DFT results

We ran r²SCAN on BaRh2Al3 (Cmcm) and found that its Ba 5d partial density of states at the Fermi level per eV per Ba atom is 0.54, its Rh 4d partial density of states at the Fermi level per eV per Rh atom is 0.38 and its Al 3p partial density of states at the Fermi level per eV per Al atom is 0.34.
Measurements on LaTaO4 (monoclinic P21/c) find an electronic permittivity of 4.63 (ceramic, 300 K, infrared reflectivity fit). When LaTaO4 (C2/c) is calculated with r2SCAN shifted to the HSE06 gap, the n∞ is 2.03, the electronic part of the relative permittivity (εel) is 4.14, the index of refraction at 589 nm is 2.07, the birefringence in the long-wavelength limit is 0.071, the Δn at 589 nm is 0.077 and the reciprocal dispersive power is 41.
When Sc8PtCu2 (C2/m) is calculated with r²SCAN, the ΔHf is -0.38 eV/atom.
We ran r2SCAN+rVV10 on K3NpZr2Te6 (P-1) and found that its Np atomic magnetic moment μ(Np) is 3.86 μB and its Zr atomic magnetic moment μ(Zr) is 0.56 μB.
We ran r²SCAN on Ag2ZrIn (P4mm) and found that its Ag 4d electron count per atom (filled states) is 9.8, its centre of gravity of the occupied Ag 4d states with respect to the Fermi energy is -5.02 eV, its Zr 4d electron count per atom (filled states) is 3.1, its centre of gravity of the occupied Zr 4d states with respect to the Fermi energy is -1.58 eV, its In 5s electron count per atom (filled states) is 1.1 and its centre of gravity of the occupied In 5s states with respect to the Fermi energy is -6.17 eV.
When La2Cu2Sn3 (Cmcm) is calculated with r²SCAN, the imaginary part of the interband dielectric function at 0.5 eV is 44, the imaginary part of the interband dielectric function at 0.75 eV is 28, the imaginary part of the interband dielectric function at 1 eV is 21, the imaginary part of the interband dielectric function at 1.25 eV is 24, the imaginary part of the interband dielectric function at 1.5 eV is 24 and the imaginary part of the interband dielectric function at 2 eV is 22.
We ran r²SCAN on Sc3HfNi2 (Pmc2_1) and found that its ħω_p (intraband, unscreened) is 2.31 eV, its lowest principal unscreened plasma frequency is 2.05 eV, its lowest volume plasmon energy Ep is 14.08 eV, its solar absorptance at zero transmittance is 48 %, its visible light transmittance of a 10 nm film is 26 % and its width of the energy range where the principal components of Re ε differ in sign is 0.00 eV.
When Zn3Al2 (R-3m) is calculated with r²SCAN, the plasma frequency ωp is 9.90 eV, the root mean square (RMS) electron velocity on the Fermi surface is 14.0 ×10⁵ m/s, the electrical resistivity times electron MFP is 7.47 ×10⁻¹⁶ Ω m², the min. plasma freq. is 9.59 eV, the ωp,max is 10.49 eV and the electrical resistivity times electron mean free path (ρ·λ) for transport along the best axis is 6.97 ×10⁻¹⁶ Ω m².